With DFT (r2SCAN), we obtain for Li$_{2}$SiS$_{3}$ in Cmc2$_{1}$, no. 36 a highest hole effective mass in any crystal direction of 2.98 m0, a splitting between the top two valence bands at the VBM of 0.02 eV, a closest approach in energy of the next band to the lowest conduction band in the vicinity of the CBM of 0.25 eV and a smallest energy separation to the next band among states near the valence band maximum of 0.00 eV.

With r2SCAN+rVV10, we obtain for Cd$_{2}$CsAsI$_{2}$ in P-4m2, no. 115 (remark: or more) a highest hole effective mass in any crystal direction of 50 m0.

Calculations on NaFeSe2 in C2/c with r2SCAN+rVV10 yield a highest hole effective mass in any crystal direction of 8.96 m0, a splitting between the top two valence bands at the VBM of 0.28 eV, a closest approach in energy of the next band to the lowest conduction band in the vicinity of the CBM of 0.06 eV and a smallest energy separation to the next band among states near the valence band maximum of 0.03 eV.

Calculations on montroydite (HgO) in Pnma with DFT (r2SCAN) yield a highest hole effective mass in any crystal direction of 6.18 m0, a splitting between the top two valence bands at the VBM of 0.00 eV, a closest approach in energy of the next band to the lowest conduction band in the vicinity of the CBM of 1.22 eV, a smallest energy separation to the next band among states near the valence band maximum of 0.00 eV, an absolute CBM offset between spin channels of 0.00 eV and a splitting between the spin-up and spin-down valence band maxima of 0.00 eV.

Calculations on MgTe in Fm-3m, no. 225 with r2SCAN+rVV10 yield a highest hole effective mass in any crystal direction of 0.58 m0, a splitting between the top two valence bands at the VBM of 0.00 eV, a closest approach in energy of the next band to the lowest conduction band in the vicinity of the CBM of 2.46 eV and a smallest energy separation to the next band among states near the valence band maximum of 0.00 eV.

With DFT (r2SCAN), we obtain for cubic spinel Ge$_{3}$N$_{4}$ a highest hole effective mass in any crystal direction of 1.13 m0, a splitting between the top two valence bands at the VBM of 0.74 eV, a closest approach in energy of the next band to the lowest conduction band in the vicinity of the CBM of 0.00 eV and a smallest energy separation to the next band among states near the valence band maximum of 0.00 eV.

Calculations on KRbP$_{3}$ in Fmmm, no. 69 with DFT (r2SCAN) yield a highest hole effective mass in any crystal direction of 1.652 m0, a splitting between the top two valence bands at the VBM of 0.92 eV and an n-type Fermi surface complexity factor N$_{v}$*K* of 1.8.

Calculations on Cd$_{3}$SiO$_{5}$ in P-43m, no. 215 with a calculation of effective masses (r2SCAN on HSE06's structure, without spin-orbit coupling) yield a highest hole effective mass in any crystal direction of 1.53 m0, a splitting between the top two valence bands at the VBM of 0.00 eV and a smallest energy separation to the next band among states near the valence band maximum of 0.00 eV.

With DFT (r2SCAN), we obtain for Ag2WSe4 in I-42m a highest hole effective mass in any crystal direction of 20.05 m0, a splitting between the top two valence bands at the VBM of 0.25 eV, a closest approach in energy of the next band to the lowest conduction band in the vicinity of the CBM of 0.05 eV, a smallest energy separation to the next band among states near the valence band maximum of 0.18 eV and a r²SCAN mean in-plane hole mass of 0.78 m0.

Calculations on SnI$_{2}$ in C2/m, no. 12 with DFT (r2SCAN) yield a highest hole effective mass in any crystal direction of 2.10 m0, a splitting between the top two valence bands at the VBM of 0.24 eV, a closest approach in energy of the next band to the lowest conduction band in the vicinity of the CBM of 0.53 eV, a smallest energy separation to the next band among states near the valence band maximum of 0.10 eV and a r2SCAN mean in-plane electron effective mass m$_{e}$* of 0.23 m0.

Calculations on α-BiBr in C2/m, no. 12 with r2SCAN+rVV10 yield a highest hole effective mass in any crystal direction of 2.57 m0, a splitting between the top two valence bands at the VBM of 0.10 eV, a closest approach in energy of the next band to the lowest conduction band in the vicinity of the CBM of 0.01 eV and a smallest energy separation to the next band among states near the valence band maximum of 0.03 eV.

Calculations on Tl2PbSe2 in R-3m with r2SCAN+rVV10 yield a highest hole effective mass in any crystal direction of 0.15 m0, a splitting between the top two valence bands at the VBM of 1.71 eV, a closest approach in energy of the next band to the lowest conduction band in the vicinity of the CBM of 0.80 eV, a smallest energy separation to the next band among states near the valence band maximum of 1.55 eV, an absolute CBM offset between spin channels of 0.00 eV and a splitting between the spin-up and spin-down valence band maxima of 0.00 eV.

With DFT (r2SCAN), we obtain for chalcopyrite GaCuS$_{2}$ in I-42d, no. 122 a highest hole effective mass in any crystal direction of 1.05 m0, a splitting between the top two valence bands at the VBM of 0.13 eV, a closest approach in energy of the next band to the lowest conduction band in the vicinity of the CBM of 1.03 eV, a smallest energy separation to the next band among states near the valence band maximum of 0.06 eV and an averaged effective mass of the heavier carrier type (electron or hole) of 0.91 m0. As measured, it has a hole mass of 0.69 m_e (single crystal, Hall-effect analysis).

Calculations on cubic WCaBa$_{2}$O$_{6}$ with DFT (r2SCAN) yield a highest hole effective mass in any crystal direction of 2.52 m0, a splitting between the top two valence bands at the VBM of 0.00 eV, a closest approach in energy of the next band to the lowest conduction band in the vicinity of the CBM of 0.89 eV, a smallest energy separation to the next band among states near the valence band maximum of 0.00 eV, an absolute CBM offset between spin channels of 0.00 eV and a splitting between the spin-up and spin-down valence band maxima of 0.00 eV.

With r2SCAN+rVV10, we obtain for Cd7In2Te10 in C2 a highest hole effective mass in any crystal direction of 1.20 m0, a splitting between the top two valence bands at the VBM of 0.00 eV, a closest approach in energy of the next band to the lowest conduction band in the vicinity of the CBM of 0.50 eV, a smallest energy separation to the next band among states near the valence band maximum of 0.00 eV, an absolute CBM offset between spin channels of 0.00 eV and a splitting between the spin-up and spin-down valence band maxima of 0.00 eV.

With r2SCAN+rVV10, we obtain for defect chalcopyrite In$_{2}$CdTe$_{4}$ in I-4, no. 82 a highest hole effective mass in any crystal direction of 0.60 m0, a splitting between the top two valence bands at the VBM of 0.00 eV, a closest approach in energy of the next band to the lowest conduction band in the vicinity of the CBM of 0.56 eV, a smallest energy separation to the next band among states near the valence band maximum of 0.00 eV, an absolute CBM offset between spin channels of 0.00 eV and a splitting between the spin-up and spin-down valence band maxima of 0.00 eV.

With DFT (r2SCAN), we obtain for MoPb$_{2}$O$_{5}$ in C2/m, no. 12 a highest hole effective mass in any crystal direction of 41.32 m0, a splitting between the top two valence bands at the VBM of 0.36 eV, a closest approach in energy of the next band to the lowest conduction band in the vicinity of the CBM of 0.17 eV and a smallest energy separation to the next band among states near the valence band maximum of 0.21 eV.

Calculations on InGaS2 in P-1 with DFT (r2SCAN) yield a highest hole effective mass in any crystal direction of 8.69 m0, a hole DOS mass of 1.80 m0, a splitting between the top two valence bands at the VBM of 1.06 eV, a smallest energy separation to the next band among states near the valence band maximum of 0.80 eV and an average in-plane m$_{h}$* of 0.31 m0.

Calculations on defect chalcopyrite In$_{2}$HgSe$_{4}$ with DFT (r2SCAN) yield a highest hole effective mass in any crystal direction of 0.81 m0, a splitting between the top two valence bands at the VBM of 0.00 eV, a closest approach in energy of the next band to the lowest conduction band in the vicinity of the CBM of 1.89 eV, a smallest energy separation to the next band among states near the valence band maximum of 0.00 eV, an absolute CBM offset between spin channels of 0.00 eV and a splitting between the spin-up and spin-down valence band maxima of 0.00 eV.

With r2SCAN+rVV10, we obtain for HfSb$_{2}$O$_{6}$ in P3, no. 143 a highest hole effective mass in any crystal direction of 0.81 m0, a splitting between the top two valence bands at the VBM of 1.91 eV, a closest approach in energy of the next band to the lowest conduction band in the vicinity of the CBM of 1.56 eV and a smallest energy separation to the next band among states near the valence band maximum of 1.81 eV.

With DFT (r2SCAN), we obtain for Zn$_{2}$CuSr$_{2}$P$_{3}$ in P6$_{3}$/mmc, no. 194 a highest hole effective mass in any crystal direction of 3.95 m0, a splitting between the top two valence bands at the VBM of 0.00 eV and an n-type Fermi surface complexity factor N$_{v}$*K* of 3.2.

With r2SCAN+rVV10, we obtain for Tl$_{3}$SbS$_{3}$ in R3m, no. 160 a highest hole effective mass in any crystal direction of 1.05 m0, a splitting between the top two valence bands at the VBM of 0.00 eV, a closest approach in energy of the next band to the lowest conduction band in the vicinity of the CBM of 0.29 eV, a smallest energy separation to the next band among states near the valence band maximum of 0.00 eV and an averaged effective mass of the heavier carrier type (electron or hole) of 0.72 m0. In experiments on Tl3SbS3 (R3m), the hole mass is 0.88 m_e (heavy holes, 10 K, from exciton line shapes in wavelength-modulated reflection).

With DFT (r2SCAN), we obtain for AlOI in Pmmn, no. 59 a highest hole effective mass in any crystal direction of 25.08 m0, a splitting between the top two valence bands at the VBM of 0.10 eV, a closest approach in energy of the next band to the lowest conduction band in the vicinity of the CBM of 0.25 eV, a smallest energy separation to the next band among states near the valence band maximum of 0.00 eV and a r²SCAN mean in-plane hole mass of 0.42 m0.

With r2SCAN+rVV10, we obtain for AuTeI in P2$_{1}$/c, no. 14 a highest hole effective mass in any crystal direction of 1.64 m0, a splitting between the top two valence bands at the VBM of 0.37 eV, a closest approach in energy of the next band to the lowest conduction band in the vicinity of the CBM of 0.16 eV, a smallest energy separation to the next band among states near the valence band maximum of 0.00 eV and an averaged effective mass of the heavier carrier type (electron or hole) of 0.82 m0.